As measured, FeF2 (P42/mnm) has a C33 of 173.2 GPa (298 K). We ran r2SCANh on rutile-type FeF2 and found that its second-order elastic constant C33 is 185 GPa, its second-order elastic constant C44 is 36.7 GPa and its second-order elastic constant C66 is 83.9 GPa.

Experimentally, KBr (Fm-3m) has a C44 of 5.1 GPa (cubic, single crystal, 298 K). When rock-salt KBr [Fm-3m] is calculated with revPBE+D3, the second-order elastic constant C33 is 37.5 GPa, the second-order elastic constant C44 is 4.2 GPa and the second-order elastic constant C66 is 4.2 GPa.

When L12 Rh3Nb is calculated with MS2, the second-order elastic constant C33 is 451 GPa, the second-order elastic constant C44 is 205 GPa and the second-order elastic constant C66 is 205 GPa.

When Zr2InC MAX phase [P63/mmc] is calculated with DFT-LDA, the second-order elastic constant C33 is 244 GPa, the second-order elastic constant C44 is 81.2 GPa and the second-order elastic constant C66 is 102 GPa.

When tetragonal MoBaO4 is calculated with BLYP, the second-order elastic constant C33 is 73.1 GPa, the second-order elastic constant C44 is 23.7 GPa and the second-order elastic constant C66 is 25.8 GPa.

When rock-salt YSb [Fm-3m] is calculated with rVV10, the second-order elastic constant C33 is 143 GPa, the second-order elastic constant C44 is 24.3 GPa and the second-order elastic constant C66 is 24.3 GPa.

As measured, Pd (Fm-3m) has a C44 of 71.1 GPa (single crystal). We ran rev-vdW-DF2 on Pd [Fm-3m] and found that its second-order elastic constant C33 is 215 GPa, its second-order elastic constant C44 is 71.2 GPa and its second-order elastic constant C66 is 71.2 GPa.

When skutterudite RhSb3 is calculated with RPBE, the second-order elastic constant C33 is 161 GPa, the second-order elastic constant C44 is 44.1 GPa and the second-order elastic constant C66 is 44.1 GPa.

We ran RPBE on AlTa2C MAX phase [P6_3/mmc] and found that its second-order elastic constant C33 is 317 GPa, its second-order elastic constant C44 is 146 GPa and its second-order elastic constant C66 is 109 GPa.

Measurements on WCaO4 (I41/a) find a C33 of 125 GPa (scheelite, single crystal, 298 K), a C44 of 33.5 GPa (tetragonal, single crystal, 298 K) and a C66 of 38.7 GPa (tetragonal, single crystal, 298 K). We ran PBE+D3 on scheelite-type WCaO4 and found that its second-order elastic constant C33 is 124 GPa, its second-order elastic constant C44 is 30.9 GPa and its second-order elastic constant C66 is 38.1 GPa.

We ran AM05 on gamma-TiAl [P4/mmm] and found that its second-order elastic constant C33 is 176 GPa, its second-order elastic constant C44 is 124 GPa and its second-order elastic constant C66 is 40.5 GPa.

We ran DFT (PBEsol) on Tb3Fe5O12 [Ia-3d] and found that its second-order elastic constant C33 is 258 GPa, its second-order elastic constant C44 is 68.6 GPa and its second-order elastic constant C66 is 68.6 GPa.

We ran r2SCAN+U on garnet-type Al2Co3Si3O12 and found that its second-order elastic constant C33 is 318 GPa, its second-order elastic constant C44 is 92.8 GPa and its second-order elastic constant C66 is 92.8 GPa.

We ran rVV10 on bixbyite In2O3 [Ia-3] and found that its second-order elastic constant C33 is 218 GPa, its second-order elastic constant C44 is 55.4 GPa and its second-order elastic constant C66 is 55.4 GPa.

When mullite-type Ga4Bi2O9 is calculated with vdW-DF3-opt2, the second-order elastic constant C33 is 201 GPa, the second-order elastic constant C44 is 61.4 GPa and the second-order elastic constant C66 is 70.1 GPa.

When δ-MoN [P6_3mc] is calculated with DFT (PBEsol), the second-order elastic constant C33 is 796 GPa, the second-order elastic constant C44 is 287 GPa and the second-order elastic constant C66 is 188 GPa.

When Mo2BC [Cmcm] is calculated with HSEsol, the second-order elastic constant C33 is 658 GPa, the second-order elastic constant C44 is 201 GPa and the second-order elastic constant C66 is 212 GPa.

When MnB4 [P2_1/c] is calculated with MS2, the second-order elastic constant C33 is 558 GPa, the second-order elastic constant C44 is 268 GPa and the second-order elastic constant C66 is 249 GPa.

Measurements on BaTiO3 (Pm-3m) find a C44 of 108 GPa (cubic, single crystal, paraelectric phase). We ran r2SCAN meta-GGA on cubic BaTiO3 [Pm-3m] and found that its second-order elastic constant C33 is 315 GPa, its second-order elastic constant C44 is 133 GPa and its second-order elastic constant C66 is 133 GPa.

In the lab, KNbO3 (Pm-3m) shows a C44 of 90 GPa (cubic perovskite). We ran DFT (PBEsol) on KNbO3 [Pm-3m] and found that its second-order elastic constant C33 is 418 GPa, its second-order elastic constant C44 is 94.2 GPa and its second-order elastic constant C66 is 94.2 GPa.

We ran optB86b-vdW on titanite (TiCaSiO5) [C2/c] and found that its second-order elastic constant C33 is 243 GPa, its second-order elastic constant C44 is 48.7 GPa and its second-order elastic constant C66 is 63.2 GPa.

Experimentally, InLi (Fd-3m) has a C44 of 26.66 GPa (single crystal, 293 K, ultrasonic). We ran PBE+D3 on InLi [Fd-3m] and found that its second-order elastic constant C33 is 43.2 GPa, its second-order elastic constant C44 is 32.7 GPa and its second-order elastic constant C66 is 32.7 GPa.

As measured, AgMg (Pm-3m) has a C44 of 48 GPa (B2, single crystal, 298 K). When CsCl-type AgMg is calculated with DFT (PBE), the second-order elastic constant C33 is 80.7 GPa, the second-order elastic constant C44 is 48.6 GPa and the second-order elastic constant C66 is 48.6 GPa.

We ran PBE+D3 on C15 CaAl2 [Fd-3m] and found that its second-order elastic constant C33 is 123 GPa, its second-order elastic constant C44 is 45.6 GPa and its second-order elastic constant C66 is 45.6 GPa.